Calculations on C14H12Br4 (P-1) (at 0.5 GPa) with r2SCAN+D3(BJ) yield a volume of 11.7 Å³/atom. Experimentally, C14H12Br4 (P-1) at ambient pressure has a volume of 12.28 Å³/atom (100 K, diffraction). With LDA, we obtain for NbW2AlC2 (P6_3/mmc) (remark: doubtful: it includes the strain energy of another functional's geometry) a formation energy of -0.24 eV/atom. With r2SCAN, we obtain for MgNa2SnS4 (P-42m) a volume of 25.8 Å³/atom. Calculations on α-sodium monouranate ([100]–[010] shear strain: +1.5%) with DD-RSH-CAM yield a calculated smallest direct gap of 6.050 eV. Calculations on YCrGa5 (P4/mmm) (spin-paired calculation) with rMS-RPBEl yield a volume of 17.9 Å³/atom. With WC, we obtain for Ta2Co3NiSi4 (C222) (lattice parameters set to Hf2Co3NiSi4 values) a density of states within about 0.2 eV of the Fermi level of 0.763 states/eV per atom. Calculations on Ba2NiAl (R3m) (lattice parameters set to Ba2PtAl values) with HISS yield a density of states within about 0.2 eV of the Fermi level of 0.939 states/eV per atom and a mean Fermi velocity of 3.242 10⁵ m/s. With CAM-B3LYP, we obtain for MgNa2SiSe4 (I-42m) (lattice parameters set to MgAg2SiSe4 values) a calculated smallest direct gap of 5.854 eV.